When Sn₅GeSi₄ in Imm2, No. 44 is calculated with HSE06, the computed Eg is 1.0 eV. When tantalum pentoxide (Ta₂O₅) in Cmmm, No. 65 (ε_[010] = +0.8%, uniaxial) is calculated with PW91, the computed Eg is 2.1 eV. In the lab, unstrained Ta2O5 (orthorhombic) shows a band gap of 4.1 eV. When K5AgSe3 in P-62m (-1.5% biaxial strain in the (0001) plane) is calculated with PBE+D3, the computed Eg is 1.1 eV. We ran r2SCAN on Zn₅S₄Te in I4̄m2, No. 119 and found that its computed Eg is 1.6 eV. When wurtzite ZnO in P63mc is calculated with HSE06@PBE, the computed Eg is 2.5 eV. In the lab, it shows a band gap of 3.3 eV (hexagonal). We ran LDA (VWN) on RuCoNi₂ in F4̄3m, No. 216 and found that its computed Eg is 0.0 eV. We ran LDA on Nb₂WMo₂ in R3̄m, No. 166 and found that its computed Eg is 0.0 eV. When LaYNb₂O₈ in P2, No. 3 ((100) biaxial strain, ε = -0.75%) is calculated with HSE06@PBE, the computed Eg is 5.4 eV. When Na₅LiS₆ in Amm2, No. 38 ((001) biaxial strain, ε = -0.75%) is calculated with PBE, the computed Eg is 0.7 eV. When Zn₂Cd₂SeTe₃ in R3m, No. 160 ((0001) biaxial strain, ε = -3.6%) is calculated with r2SCAN+D4, the computed Eg is 0.9 eV. We ran rSCAN on Mo₂Ru₂CP₃ in P3m1, No. 156 and found that its computed Eg is 0.0 eV. When rhombohedral chromium tribromide is calculated with LDA, the computed Eg is 1.1 eV. In the lab, it shows an optical gap of 1.48 eV (1.6 K, photoluminescence). We ran HSE06 on 4H-silicon carbide (initial space group P63mc, form 2) and found that its computed Eg is 3.2 eV. Experimentally, it has a band gap of 3.26 eV (4H, below 5 K). When IrPd₃Si₄ in P4mm, No. 99 is calculated with r2SCAN, the computed Eg is 0.0 eV. When Ba2LaNbO6 in C2/m is calculated with GW (G₀W₀@PBEsol), the computed Eg is 4.5 eV. When a sheet of NdLaBr₄ (under an in-plane biaxial strain of +1.5%) is calculated with PBEsol, the computed Eg is 0.0 eV. When AlBN₂ in P6̄m2, No. 187 (at 4.5 GPa) is calculated with GW (G₀W₀@PBE), the computed Eg is 3.0 eV. We ran PBEsol on PbVH₈ in Amm2, No. 38 (remark: not the ground state) and found that its computed Eg is 0.0 eV. We ran PBEsol on Ti₅Mo₂C₃N₄ in Imm2, No. 44 ((100) biaxial strain, ε = +1.5%) and found that its computed Eg is 0.0 eV. When Ag₂ZnSiSe₄ in P3̄m1, No. 164 is calculated with PBE+D3(BJ), the computed Eg is 0.0 eV. We ran LDA on La₂ScNbO₇ in Ama2, No. 40 and found that its computed Eg is 3.3 eV. When CdZnO₂ in P3m1, No. 156 is calculated with RPBE, the computed Eg is 0.0 eV. When AgCuAl2 in Cm is calculated with WC, the computed Eg is 0.0 eV. We ran PBEsol on Mo3Ir in Pm-3n (+1.2% biaxial strain in the (001) plane) and found that its computed Eg is 0.0 eV. Measurements on unstrained Mo3Ir (Pm-3n) find a band gap of 0 eV (a metal, no gap). When Ti₃Hf₂C₂N₃ in Imm2, No. 44 ((001) biaxial strain, ε = -1%) is calculated with r2SCAN, the computed Eg is 0.0 eV. When InGaAl4N6 in P3m1 (at 10 GPa) is calculated with PBE0@PBE, the computed Eg is 3.4 eV. We ran PBE0@PBE on Bi₂InGaO₆ in P6̄m2, No. 187 (at 1.5 GPa) and found that its computed Eg is 3.0 eV. We ran HSE06 on Al₆P₅As in P3m1, No. 156 and found that its computed Eg is 2.3 eV. When K₂ThF₆ in P6̄2m, No. 189 is calculated with HSE06, the computed Eg is 9.0 eV. When cobalt monoboride (CoB) in Cmcm, No. 63 (ε_[100] = +2.4%, uniaxial) is calculated with PBE, the computed Eg is 0.0 eV. In experiments on unstrained CoB (Pnma), the band gap is 0 eV (a metal, no gap). We ran AM05 on ScAlN₂ in P4/mmm, No. 123 and found that its computed Eg is 0.6 eV. We ran LDA on Mg₂In₃As₃ in P4mm, No. 99 and found that its computed Eg is 0.0 eV.